Crystal, Space group, System, Theory, Remark, Volume [A^3/atom], experiment
AlGe3C3N, Pm, -, PET-OMat-S (machine-learned potential), -, 11.9, -
Pd3In, Pm-3m, -, rev-vdW-DF2, -, 16.1, -
TiTa3, P4/mmm, -, WC, -, 17.4, -
SrTiIrGa, F-43m, -, TM, -, 17.8, -
Mg3Zr, P4/mmm, -, SCAN+rVV10, -, 22.0, -
ScAl4N5, I-4m2, -, PET-OMat-S+D3(BJ) (machine-learned potential), -, 11.2, -
Cd2Hg3Zn3Te8, P3m1, -, DFT-r2SCAN, -, 32.8, -
rubidium hexachlorozirconate, R-3, -, r²SCAN+D3(BJ)-ATM, -, 28.7, Rb2ZrCl6 (Fm-3m): volume 29.29 Å³/atom (diffraction)
BaZrO3, R-3c, -, DFT-r2SCAN, doubtful, 14.9, BaZrO3 (Pm-3m): volume 14.73 Å³/atom (diffraction)
ordered Sn0.5Ge0.5, P3m1, "(11-20) biaxial strain, ε = +1.5%", HISS, -, 28.5, -
MgCa2F6, P-31m, -1.5% uniaxial strain parallel to [0001], DFT-r2SCAN, -, 13.3, -
MgZnGeSe4, I-4, -, DFT (LDA), -, 24.4, -
Ti2MoAlN2, Imm2, at 4 GPa, DFT-HSE06, -, 11.7, -
W3MoS4O4, Pm, -2% uniaxial strain parallel to [100], rVV10, -, 15.0, -
PbSi7C2Ge6, Imm2, -0.8% uniaxial strain parallel to [001], DFT-r2SCAN, -, 18.9, -
BeZnS2, I-42d, -, SevenNet-l3i5 (machine-learned potential), -, 17.1, -
CoPt3Si8, Pm-3m, -, AM05, -, 14.9, -
La2PtPdP2, P-6m2, -, DFT (LDA), -, 20.1, -
chalcopyrite-type zinc silicon diphosphide, -, -, DFT-PBEsol, -, 18.7, -
Sr2TeS, P4/mmm, -, DFT-PBEsol, -, 31.7, -
Cu4ZnAl, C2/m, "(100) biaxial strain, ε = -0.75%", DFT-PBEsol, -, 12.0, -
ordered Ga0.5Al0.5N, R-3m, under 3 GPa, DFT-r2SCAN, -, 8.7, -
TiCu4Al3, I4/mmm, -, MACE-MPA-0 (machine-learned potential), -, 13.6, -
SrPdZnGa, R3m, -, DFT-PBEsol, -, 22.2, -
Y3CuZn2Al3, P-62m, -, PET-OMAD-S (machine-learned potential), -, 19.2, -
InGa2Al, R-3m, -, DFT-PBEsol, -, 19.5, -
Ga5N2Sb3, R3m, -, DFT-HSE06, -, 21.4, -
RbZnCdBO3Cl2, R3, -, DFT-HSE06, -, 23.9, -
HfIrRhIn, I-4m2, -, r²SCAN-L, -, 17.0, -
Li2SnN2, P-3m1, -, DFT-PBEsol, -, 10.0, -
HfZr2, P6/mmm, -, vdW-DF3-opt2, -, 22.0, -
InSeS2, P1, -, HSE06+D3(BJ), -, 24.7, -